compound	space group	system	theory	remark	m_e* [m_0]	experiment
monoclinic Sc5InN6	No. 12	-	SCAN	-	0.36	-
cubic ordered Sr0.5Ca0.5SnO3	No. 225	at a pressure of 7.5 GPa	r2SCAN meta-GGA	-	0.26	-
hexagonal CsInO2	No. 194	at a pressure of 8 GPa	DFT (PBEsol)	-	0.30	-
15R-silicon carbide	-	-	GFN1-xTB (tight binding)	-	0.55	electron mass = 1 m_e (15R)
trigonal ScGe2SbTe5	No. 156	-	rev-vdW-DF2	doubtful	0.22	-
rhombohedral K4ZnAs2	No. 166	-	DFT (PBEsol)	-	0.23	-
NaAlSTe	Pmm2	-	r2SCAN meta-GGA	-	0.28	-
orthorhombic ordered In0.5Ga0.5P	No. 31	-	DFT (PBEsol)	-	0.08	In0.5Ga0.5P (alloy, F-43m): electron mass = 0.092 m_e (film, optically detected cyclotron resonance)